Measurements on InN (F-43m) find a highest zone-centre phonon of 457 cm⁻¹ (film, Raman scattering). When indium nitride (InN) (ε_biax = +0.75% in the (0001) plane) is calculated with DFT-LDA (remark: without LO-TO splitting), the ω_max(Γ) is 574 cm^-1.